Computed values

DFT-HSE06 run on t-HfO2 finished: calculated E_g = 6.30 eV [measured: HfO2 (phase not stated): band gap = 5.65 eV (300 K)]
WC run on 3R-MoSe2 (space group R3m), sheet, 3 layers finished: calculated E_g = 0.88 eV [measured: MoSe2 (R3m): optical gap = 1.54 eV (nanostructure, 1 layer, photoluminescence)]
DFT-HSE06 run on TaAl12, (001) film, about 8 Å thick, with Ag for the outermost Al finished: calculated E_g = 0.00 eV
DFT-HSE06 run on TiS2 (space group P63/mmc), sheet, 2 layers finished: calculated E_g = 1.32 eV [measured: TiS2 (P-3m1): band gap = 1.0 eV (film, 1 layer, ARPES)]
r²SCAN0 run on monoclinic yttrium scandium aluminum nitride (Y2ScAlN4) (space group P2/m) finished: calculated E_g = 2.31 eV
DFT-r2SCAN run on cubic HfO4Si (space group F-43m) finished: calculated E_g = 5.33 eV [measured: HfO4Si (amorphous): band gap = 6.0 eV]
PBE+D3 run on rocksalt ClLi(001) surface (space group Fm-3m), 12.9 Å film finished: calculated E_g = 6.38 eV [measured: bulk ClLi (NaCl structure, Fm-3m): band gap = 9.5 eV (approximate value)]
DFT-PBEsol run on MgCd2O3 (space group P3m1) finished: calculated E_g = 0.22 eV
HSEsol run on cassiterite (O2Sn), (001) surface plane, 6.5 Å film finished: calculated E_g = 2.22 eV [measured: bulk O2Sn (P42/mnm): band gap = 3.6 eV (300 K, optical)]
DFT-PBEsol run on cubic intermetallic NbMo(110) surface (space group Pm-3m), 13.7 Å film finished: calculated E_g = 0.00 eV
HSE06@PBE run on rutile GeO2(100) surface (space group P4_2/mnm), 4.4 Å film finished: calculated E_g = 4.34 eV [measured: bulk GeO2 (rutile, P42/mnm): optical gap = 5.35 eV (direct-allowed transition)]
HSE06@PBE run on orthorhombic SeSn (space group Pnma) finished: calculated E_g = 0.98 eV [measured: band gap = 0.9 eV (orthorhombic GeS type)]
PBE+D3(BJ) run on tetragonal CsLiO4Te(100) surface (space group I-4), 12.1 Å film finished: calculated E_g = 2.71 eV
DFT-PBEsol run on rhombohedral magnesium cadmium sulfide (MgCdS2) (space group R3m), (11-20) surface plane, 8.1 Å film finished: calculated E_g = 2.39 eV
DFT-r2SCAN run on Sr2AuC (space group Cmcm), (001) surface, 12.5 Å film finished: calculated E_g = 0.00 eV
HSE06@PBE run on trigonal magnesium zinc telluride (MgZnTe2) (space group P3m1) finished: calculated E_g = 2.14 eV
HSE06@PBE run on hexagonal cesium lithium sulfide (CsLiS) (space group P6_3/mmc) finished: calculated E_g = 3.25 eV
DFT-PBEsol run on orthorhombic intermetallic SrCaPt2Cd(010) surface (space group Imm2), 11.7 Å film finished: calculated E_g = 0.00 eV
PBE0@PBE run on Cs3BrI2 (space group Cmmm), (100) surface, 15.7 Å film finished: calculated E_g = 5.05 eV
HSE06@PBE run on O2Si, (0001) thin film, about 13 Å thick, with S for the outermost O finished: calculated E_g = 4.29 eV
HSE06@PBE run on orthorhombic cesium strontium chloride (CsSrCl3) (space group Cmcm), (110) surface plane, 12.4 Å film finished: calculated E_g = 6.07 eV
GW (G0W0 from PBE) run on zinc-blende GaP (space group F-43m) (remark: doubtful: the k-points may have missed a band edge, or a crossing of bands) finished: calculated E_g = 2.08 eV [measured: band gap = 2.26 eV (zinc blende, indirect)]
HSE06+D3(BJ) run on tetragonal yttrium scandium indium nitride (YSc3InN5) (space group I4mm), (110) surface plane, 9.2 Å film finished: calculated E_g = 1.80 eV
DFT-PBE run on trigonal In2SSe (space group P3m1), freestanding sheet, 2 layers finished: calculated E_g = 1.26 eV